crystal; symmetry; case; observed; method; remark; result
Ti3V3MoW2Co3; Imm2; -; -; r²SCAN; -; "density of states within about 0.4 eV of the Fermi level 0.687 states/eV per atom; highest zone-centre vibration of the computed cell 325.1 cm⁻¹; energy of mixing from TiVMoCo and TiVWCo in the F-43m structure -0.223 meV/atom"
NbTiN₂; #26; -; -; SevenNet-0 (machine-learned potential); -; "shear modulus (Hill average) 151.4 GPa; Young's modulus (Hill average) 392.2 GPa; Poisson's ratio (Hill average) 0.295; longitudinal speed of sound in a polycrystal 8.836 km/s; transverse speed of sound in a polycrystal 4.766 km/s; elastic Debye temperature 723.1 K"
ordered Al₀.₅In₀.₅Se; #123; -; -; SOGGA; -; "density of states within about 0.4 eV of the Fermi level 0.450 states/eV per atom; highest zone-centre vibration of the computed cell 177.0 cm⁻¹; energy of mixing from InSe and AlSe in the Fm-3m structure 50.98 meV/atom"
Hf₂Zr₂C; #164; -; -; SevenNet-l3i5 (machine-learned potential); -; formation energy -0.42 eV per atom
Sc₂SnTe₄; #65; -; -; r²SCAN-L; -; formation energy -0.93 eV per atom
CaRu₃B₂; #191; at the lattice parameters of CaCo₃B₂; -; MS-PBEl; -; computed band gap 0.00 eV
PtS; #131; under +2.25% shear between [110] and [001]; unstrained PtS (P42/mmc): band gap = 1.4 eV (powder, diffuse reflectance); r²SCAN; -; computed smallest direct gap 0.692 eV
TiSe₂; #136; -; -; PBEsol+DMFT; -; "largest lasting moment of a d shell in the paramagnet 0.063 μB; largest instantaneous moment of a d shell 1.499 μB; mass enhancement of the quasiparticles 1.102"
K₂BeGeCl₆; #146; -; -; HSE; -; computed band gap 5.37 eV
InGaAlAs₃; #20; -; -; DD-PBE0+SOC; -; computed band gap 1.01 eV
Co9CuPd2; Immm; -; -; vdW-DF-cx; -; computed band gap 0.00 eV
CuMgBi; C2/m; -; -; AM05; -; density of states within about 0.2 eV of the Fermi level 0.333 states/eV per atom
Sr₂HfPtO₆; #12; -; -; r²SCAN+D3(BJ)-ATM; doubtful; hole mass (harmonic mean over directions) 2.996 m_e
YRhH₆; #166; -; -; HSE; doubtful: it includes the strain energy of another functional's geometry; formation energy -0.51 eV per atom
ordered Hg₀.₂₅Zn₀.₇₅S; #156; -; -; PET-OMAD-S (machine-learned potential); -; volume 20.6 Å³ per atom
GeSiN₂O; #8; +1.5% (001) biaxial strain, out-of-plane dimension fixed; -; r²SCAN; -; "mean distance to the nearest neighbour 1.703 Å; shortest distance from N to its first shell of neighbours 1.737 Å; longest distance from N to its first shell of neighbours 1.849 Å"
MgTiAu₂Si₂; #187; -; -; MACE-MPA-0 (machine-learned potential); -; volume 16.9 Å³ per atom
V₄Ni; #12; -; -; GGA-PBEsol; -; "density of states within about 0.2 eV of the Fermi level 1.105 states/eV per atom; shear modulus (Hill average) 70.11 GPa; Young's modulus (Hill average) 188.8 GPa; Poisson's ratio (Hill average) 0.346; longitudinal speed of sound in a polycrystal 6.486 km/s; transverse speed of sound in a polycrystal 3.147 km/s"
ordered CaAl₀.₅In₁.₅O₄; #6; -; -; LDA; doubtful: the cell and its end members may not have kept one structure; energy of mixing from CaAl2O4 and CaIn2O4 in the P21/m structure 35.37 meV/atom
MgHfPd₂; #225; -; -; GGA-PBEsol; -; bulk modulus 144 GPa
β-BaHfP₂O₈; -; (0001) biaxial strain, ε = -0.75%; -; r²SCAN; -; static dielectric constant 11.2
tetragonal SrHfO3; I4/mcm; +1.5% biaxial strain in the (100) plane; unstrained SrHfO3 (cubic perovskite, Pm-3m): band gap = 6.1 eV; HSE; -; computed band gap 5.50 eV
NbSe₂; #194; -; -; HSE06+D3(BJ); -; formation energy -0.96 eV per atom
MgBi2Te4; R-3m; -; -; HSE06+D3; -; "lattice constant a 4.334 Å; lattice constant c 41.39 Å; density 7.050 g/cm³; mean distance to the nearest neighbour 3.001 Å"
BSeF; P3m1; -; -; HSE06+D3(BJ); doubtful: it includes the strain energy of another functional's geometry; formation energy -1.36 eV per atom
EuCo₂P₂; #139; -; -; HSE; -; volume 15.1 Å³ per atom
CuNbF₆; #225; -; -; GGA-PBEsol; -; formation energy -2.59 eV per atom
Nb₅In; #189; -; -; GGA-PBEsol; -; "density of states within about 0.2 eV of the Fermi level 1.284 states/eV per atom; Drude plasma energy (mean over directions) 3.940 eV; Drude plasma energy (in the basal plane) 4.052 eV; Drude plasma energy (along c) 3.706 eV; resistivity times mean free path, ρλ (mean over directions) 9.842 10⁻¹⁶ Ω m²; resistivity times mean free path, ρλ (in the basal plane) 10.15 10⁻¹⁶ Ω m²"
blue gold (AuIn₂); -; uniaxial [110] strain of +1.5%, laterally clamped; -; r²SCAN; without LO-TO splitting; highest zone-center phonon frequency 115 cm⁻¹
GeSn3O8; C2/m; -; -; GGA-PBEsol; without LO-TO splitting; highest zone-center phonon frequency 751 cm⁻¹
ordered Hf₁.₅Zr₀.₅OS; #156; -; -; GGA-PBEsol; -; lowest optical phonon at the zone centre (negative if imaginary) 69.47 cm⁻¹
RbAuSeO₂; #15; -; -; r²SCAN; -; volume 22.9 Å³ per atom